Hf2O7Y2 pyrochlore, uniaxial strain ∥ [001]: -1%
functional: SevenNet-0 (machine-learned potential)
average volume per atom: 13 Å^3/atom

Al2BiO6Sc (I-42m), pressure: 4 GPa
functional: MACE-MPA-0 (machine-learned potential)
average volume per atom: 10 Å^3/atom

O9PbSr2Ti3 (P4/mmm), (001)-plane biaxial strain: +1%
functional: PET-MAD-S 1.6 (machine-learned potential)
average volume per atom: 12 Å^3/atom

LiTl2CrF6 (Fm-3m)
functional: PBE+U
average volume per atom: 15 Å^3/atom

Ag4Al5Cu (P-6m2), pressure: 4.5 GPa
functional: EAM (force field)
remark: doubtful: it relaxed to a cell whose proportions differ from the given one's by over 8%
average volume per atom: 16 Å^3/atom

Co2MoP4V (P-6m2)
functional: PW91
average volume per atom: 13 Å^3/atom

Ag3Cu3Sn2 (Pmm2)
functional: PBEsol
average volume per atom: 16 Å^3/atom

AlGa2O6Sc (R3), (0001)-plane biaxial strain: +1.5%
functional: MACE-MPA-0 (machine-learned potential)
average volume per atom: 10 Å^3/atom

Fe3GeS4O (P-6m2), +1.2% biaxial strain in the (0001) plane
functional: MACE-MPA-0 (machine-learned potential)
average volume per atom: 18 Å^3/atom

Co4GeSi3 (P21), uniaxial strain ∥ [010]: +2.4%
functional: PBEsol
average volume per atom: 12 Å^3/atom

Ag3Co4CsF12 (Amm2)
functional: PBE+U
average volume per atom: 14 Å^3/atom

S4TaTi (P-6m2)
functional: PBE+D3(BJ)
average volume per atom: 19 Å^3/atom

Mg3S2Se (I-4m2)
functional: LDA
average volume per atom: 24 Å^3/atom

Ga4As3P (P-43m)
functional: PBE+D3(BJ)
average volume per atom: 22 Å^3/atom

O3W (Pm-3m), uniaxial strain ∥ [111]: -1.2%
functional: r2SCAN
average volume per atom: 14 Å^3/atom
observed: unstrained O3W (P21/c): volume = 13.22 Å³/atom (diffraction)

Ag2F4MnO (Cmcm)
functional: PBE+U
average volume per atom: 16 Å^3/atom

MoN2Ti (R-3m)
functional: PBEsol
average volume per atom: 10 Å^3/atom

MoSe6W (P4mm)
functional: vdW-DF-cx
remark: doubtful: it relaxed to a cell whose proportions differ from the given one's by over 8%
average volume per atom: 33 Å^3/atom

MoSSe (P-3m1), P-3m1 site ordering, fraction of unlike pairs = 25%
functional: PET-OMAD-S+D3(BJ) (machine-learned potential)
average volume per atom: 17 Å^3/atom

Mo3S8Ta (P-6m2), (0001)-plane biaxial strain: +4.5%
functional: vdW-DF-cx
average volume per atom: 19 Å^3/atom

GeNi2Si (Pmc21), (010)-plane biaxial strain: +3%
functional: PBEsol
average volume per atom: 13 Å^3/atom

Mo3N2 (R3m)
functional: vdW-DF-C09
average volume per atom: 11 Å^3/atom

AsNi (Fm-3m)
functional: PBE
average volume per atom: 15 Å^3/atom
observed: AsNi (P63/mmc): volume = 14.07 Å³/atom (diffraction)

MgO5TiZr (Amm2)
functional: PBEsol
average volume per atom: 12 Å^3/atom

CaO6PbTa2 (P4/mmm), pressure: 8 GPa
functional: PBEsol
average volume per atom: 12 Å^3/atom

GeO3Ti (P4mm)
functional: PBEsol
average volume per atom: 12 Å^3/atom

CdI2-type RhTe2, (0001)-plane biaxial strain: +2.4%
functional: r2SCAN+rVV10
average volume per atom: 25 Å^3/atom
observed: unstrained RhTe2 (Pa-3): volume = 22.27 Å³/atom (diffraction)

Al2InP3 (P3m1), pressure: 2 GPa
functional: GFN1-xTB (tight binding)
average volume per atom: 22 Å^3/atom

MgZnTe2 (R3m), at 1.5 GPa
functional: PBEsol
average volume per atom: 30 Å^3/atom

C7Sn (Pmm2)
functional: MACE-MPA-0 (machine-learned potential)
average volume per atom: 8 Å^3/atom

W3MoO12 (P4), +0.75% biaxial strain in the (001) plane
functional: MACE-MPA-0 (machine-learned potential)
average volume per atom: 15 Å^3/atom

zinc-blende ZnS (F-43m), at 6 GPa
functional: SevenNet-l3i5 (machine-learned potential)
average volume per atom: 19 Å^3/atom
observed: ZnS (F-43m) at ambient pressure: volume = 19.78 Å³/atom (diffraction)